- ordered Mg0.5Zn0.5O in Cm: GGA-PBEsol hole effective mass m_h* harmonically averaged over directions 0.843 m_e
- ordered Zr0.5Ti0.5O2 in Cmmm, +1.6% biaxial strain in the (100) plane: HSE06 calculated band gap 3.60 eV; vs observed: unstrained Zr0.5Ti0.5O2 (alloy, Pbcn): band gap 3.65 eV (diffuse reflectance at room temperature)
- Co5Gd2Si8 in P-3m1: PBE+U volume 14.2 A^3/atom
- SrTiO3 in P63/mmc: rigid-ion Morse (force field) volume 12.6 A^3/atom; vs observed: SrTiO3 (Pm-3m): volume 11.91 Å³/atom (diffraction)
- NbSiC2 in P63mc: PET-MAD-S 1.6 (machine-learned potential) E_form -0.01 eV per atom
- Ag2TiZn in Fm-3m, on the lattice of ZnTiPt2: LDA calculated band gap 0.00 eV
- HfTa3C4 in Pm-3m: PET-OMAD-S (machine-learned potential) lowest zone-center optical phonon frequency (negative if imaginary) 119.3 1/cm
- NbW3CN3 in Cm, +3% biaxial strain in the (001) plane: GGA-PBEsol volume 10.7 A^3/atom
- ordered In0.75Ga0.25P0.25As0.75 in Pmm2: r²SCAN calculated band gap 0.37 eV
- ordered Sn0.5Ge0.5 in Pmma, +0.75% shear strain between [100] and [010]: PBE+D3(BJ) (remark: without LO-TO splitting) ω_max(Γ) 225 1/cm
- PtWS2Se2 in C2/m: r2SCAN+rVV10 a-axis lattice constant 12.56 Å, lattice constant b 3.484 Å, lattice constant c 6.315 Å, ρ 8.069 g/cm³, average nearest-neighbor distance 2.441 Å, lattice angle β of the conventional cell 116.5 deg
- ordered AgGaSe0.5S1.5 in P1, +2.4% biaxial strain in the (001) plane: r²SCAN volume 22.9 A^3/atom
- Rh2O3(II)-type In2O3: HSE06@PBE calculated band gap 2.40 eV; vs observed: In2O3 (bixbyite, Ia-3): band gap 2.7 eV (indirect, from optical absorption, approximate)
- AgP2BiSe6, two-dimensional crystal: r²SCAN calculated band gap 1.79 eV
- ordered Sn0.75Si0.25Se2 in P-3m1, -0.75% biaxial strain in the (0001) plane: HSE06@PBE (remark: doubtful: the step to a band edge, which was taken from another method's bands, may not hold here) calculated band gap 0.89 eV
- CdZnSSe in P3m1: HSE06@PBE calculated band gap 1.44 eV; vs observed: Cd0.5Zn0.5S0.5Se0.5 (wurtzite, P63mc): band gap 2.43 eV (film, 300 K, optical transmission)